Calculated properties

Calculations on the ordered Mg$_{0.25}$Cd$_{0.75}$ (111) surface (Pm-3m) (10.3 Å thick) with PBEsol yield a density of states within about 0.2 eV of the Fermi level of 0.448 states/eV per atom.

With PET-MAD-S 1.6 (machine-learned potential), we obtain for W (Im-3m) a volume of 15.9 Å³ per atom. As measured, it has a volume of 15.85 Å³/atom (diffraction).

Calculations on CaAsP$_{2}$ (C2/m) with optB88-vdW yield a volume of 21.6 Å³ per atom.

Calculations on a B substitutional on Si ($\mathrm{B_{Si}}$) (site 2 of 2) in MoSiC$_{2}$ (P3m1) (1 in every 8 substituted) with PBE yield a substitution energy of 1.92 eV.

Calculations on the potassium hydrogen sulfide (110) surface (P2$_{1}$/m) (9.5 Å thick) with PBEsol yield a distance between the film's outermost nuclei of 8.777 Å and a shortest distance between two atoms of 1.357 Å.

With SCAN, we obtain for Co$_{4}$HfZrSi$_{4}$ (P4/mmm) a density of states within about 0.4 eV of the Fermi level of 0.461 states/eV per atom.

With PBE, we obtain for Hf$_{2}$ZrS$_{5}$Se (Cm) (remark: doubtful: it includes the strain energy of another functional's geometry) a formation energy of -1.59 eV per atom.

With MACE-MPA-0 (machine-learned potential), we obtain for the c-boron nitride (110) surface (12.8 Å thick) a surface energy of 2.86 J/m².

Calculations on MnRh (Pm-3m) with PBEsol yield a calculated band gap of 0.00 eV.

Calculations on AlCl3 (C2/m) (under -1.5% of biaxial strain in the (001) plane) with PBE+D3(BJ) yield a calculated widest gap near the Fermi level of 5.069 eV and a calculated gap between filled and empty levels of 5.069 eV.

Calculations on Cs$_{4}$SnPb$_{3}$I$_{12}$ (I4/m) with PBE yield a formation energy of -1.13 eV per atom.

Calculations on the ε-Cu$_{3}$Sn (100) surface (Pmmn) (4.3 Å thick) with PET-OMAD-S (machine-learned potential) yield a surface energy of 1.02 J/m².

With PBE, we obtain for the ordered Ga$_{0.5}$In$_{0.5}$N (11-20) surface (R-3m) (7.9 Å thick) a mean distance to the nearest neighbour of 2.111 Å, a distance between the film's outermost nuclei of 6.655 Å and a shortest distance between two atoms of 2.039 Å.

With PBE, we obtain for ordered Hf$_{0.25}$Ti$_{0.75}$O$_{2}$ (P1) a lattice constant a of 3.873 Å, a lattice constant b of 5.665 Å, a lattice constant c of 7.711 Å, a density of 5.035 g/cm³, a mean distance to the nearest neighbour of 1.937 Å and a mean distance from Hf to its 6 nearest neighbours of 2.069 Å.

With PBE, we obtain for the (111) surface of bcc Fe (Im-3m) (8.2 Å film) a calculated band gap of 0.00 eV. In experiments on bulk Fe (Im-3m), the band gap is 0 eV (a metal, no gap).

Calculations on TiPdNi$_{2}$Si$_{4}$ (Pm) with PBEsol yield a lattice constant a of 5.670 Å, a lattice constant b of 2.964 Å, a lattice constant c of 6.367 Å and a β of the conventional cell of 91.02 °.